[LDA] ordered Ge0.75Si0.25 in Cm: formation energy per atom = 0.01 eV atom⁻¹
[PBE] ReSTe in F-43m, +0.75% biaxial strain in the (001) plane: strain energy per atom = 0.920 meV per atom, mean biaxial stress (tension positive) = 0.904 GPa
[HSE06@PBE] ordered MoSe0.5Te1.5 in P3m1, +1% uniaxial strain along [0001]: calculated smallest valence-to-conduction band gap at the same k-point = 1.249 eV
[PBE+D3(BJ)] LiH2N in P42/ncm (remark: without LO-TO splitting): highest phonon wavenumber at q = 0 (without LO–TO splitting) = 3317 cm-1; vs experiment: LiH2N (I-4): highest zone-centre phonon = 3332 cm⁻¹ (asymmetric N-H stretch)
[TASK] wurtzite GaP in P63mc, +1.5% uniaxial strain along [1-100] (remark: doubtful): conduction-band effective mass = 0.32 m_e; vs experiment: unstrained GaP (zincblende, F-43m): electron mass = 0.35 m_e
[PBEsol] MnFeAs in P-62m, at 6 GPa: calculated band gap = 0.00 eV
[PBEsol] Pt2NiCu3 in Cm: min. Ni–1NN distance = 2.529 angstrom, d_max from Ni to its first coordination shell = 2.778 angstrom
[PET-OMat-S (machine-learned potential)] orthorhombic MgSiN2 in Pna21, +1% uniaxial strain along [100]: cell volume per atom = 10.9 A^3/atom
[PBE] ordered W0.875Mo0.125 in P-4m2: formation energy per atom = 0.09 eV atom⁻¹
[LDA] WCoCu in P3112: formation energy per atom = 0.19 eV atom⁻¹
[PET-OMAD-S (machine-learned potential)] NbZr3O8 in P-4m2, -3% biaxial strain in the (001) plane: strain energy per atom = 35.92 meV per atom, mean biaxial stress (tension positive) = -17.79 GPa
[PBEsol] HfSn3S8, ultrathin sheet: a = 7.277 angstrom, mean nearest-neighbour distance = 2.555 angstrom, thickness between the outermost atoms = 2.951 angstrom, min. Hf–1NN distance = 2.553 angstrom, d_max from Hf to its first coordination shell = 2.553 angstrom
[PBE] VPdSi in P-62m (remark: not the ground state): cell volume per atom = 14.3 A^3/atom
[PBE] Zr3Si5C8 in P-4: conduction-band effective mass = 0.46 m_e
[SevenNet-l3i5 (machine-learned potential)] Cd4CBr4 in I4/mmm: cell volume per atom = 22.8 A^3/atom
[r2SCAN] Hf3Si3As8 in C2: cell volume per atom = 22.3 A^3/atom
[PBEsol] NbTi3Si2Ge2 in Pmmm: formation energy per atom = -0.51 eV atom⁻¹
[PBE] hexagonal VSi2, -1.5% biaxial strain in the (10-10) plane: cell volume per atom = 12.5 A^3/atom; vs experiment: unstrained VSi2 (P6422): volume = 12.82 Å³/atom (diffraction)
[LDA] TaVNbCN2 in Amm2: average DOS within approximately ±0.4 eV of the Fermi level = 0.315 states/eV per atom
[PBEsol] ordered PbTi0.5Hf0.5O3 in P4/mmm: calculated band gap = 2.15 eV
[LDA] ordered Li3Ta0.5Nb0.5O8 in C2: conduction-band effective mass = 0.90 m_e
[PBE] Ga2Al2N3As in Pm (remark: doubtful: it includes the strain energy of another functional's geometry): formation energy per atom = -0.47 eV atom⁻¹
[PBEsol] Hf2Ti3VN6 in Cm, +1.5% uniaxial strain along [001]: average DOS within approximately ±0.4 eV of the Fermi level = 0.405 states/eV per atom, strain energy per atom = 2.870 meV per atom, applied uniaxial stress (σ > 0 for tension) = 6.171 GPa
[PBE+U] SmV4Cu3O12 in C2/m: a = 10.50 angstrom, b = 7.438 angstrom, c lattice constant = 7.421 angstrom, β angle of the conventional unit cell = 134.6 °
[SevenNet-0+D3(BJ) (machine-learned potential)] Zn7S4Se3 in R3m, R3m order with 14% unlike pairs: formation energy per atom = -0.78 eV atom⁻¹
[MACE-MPA-0 (machine-learned potential)] CrVO3 in R32 (remark: without LO-TO splitting): highest phonon wavenumber at q = 0 (without LO–TO splitting) = 700 cm-1
[revTPSS] PtCoNiSi6 in I4mm, at 6 GPa: average DOS within approximately ±0.2 eV of the Fermi level = 0.129 states/eV per atom
[LDA] bcc Fe in Im-3m, +2.25% uniaxial strain along [110]: calculated band gap = 0.00 eV; vs experiment: unstrained Fe (Im-3m): band gap = 0 eV (a metal, no gap)
[PBE] HgAl2S4 in P-42m: formation energy per atom = -0.82 eV atom⁻¹
[LDA] MnAg in R-3m (remark: not the ground state): net magnetization = 1.82 Bohr magnetons per atom
[PBE] PrRh3C2 in P6/mmm: formation energy per atom = -0.07 eV atom⁻¹
[r²SCAN+D3(BJ)-ATM] Ge2CSe6 in C222, at 1.5 GPa: cell volume per atom = 28.4 A^3/atom